DFT results

| Formula | Space group | System | Method | Mean atomic volume [Å^3/atom] | experiment |
|---|---|---|---|---|---|
| Mn₂Sb₂O₅ | P3̄m1 | - | rev-vdW-DF2 | 13.7 | - |
| Bi3AlO6 | R3 | - | LDA | 13.9 | - |
| CuSnO2 | P4mm | - | LDA | 14.6 | - |
| PbSiP₂ | P3m1 | - | optB88-vdW | 27.1 | - |
| CaF2-type CoSi₂ | - | - | PET-MAD-S 1.6 (machine-learned potential) | 12.5 | volume = 12.87 Å³/atom (diffraction) |
| AlGaPAs | Fmm2 | - | PBEsol | 21.5 | - |
| CuAu-ordered InGaP₂ | P4̄m2 | +1.5% axial strain in the [110] direction | GFN1-xTB (tight binding) | 24.2 | - |
| PbMn2GeO6 | P4mm | - | LDA | 11.1 | - |